Calculated properties

formula  space group  system  theory  result  observed
BaZnO2  R-3m  at 1 GPa  PBEsol  volume strain ε$_V$ -1.872 %  -
Ga2AlNAs2  I-4m2  at 10 GPa  HSE12s  theoretical bandgap 0.94 eV  -
monoclinic BiIS  P2$_1$/m  -  rVV10  average volume per atom 35.0 Å3/atom  BiIS (Pnma): volume = 29.62 Å³/atom (diffraction)
ZrSn2S4Se2  P3m1  -  HSE06+D3(BJ)  minimum optical phonon frequency ω$_{min}$ at the Γ point (imaginary modes negative) 27.11 1/cm  -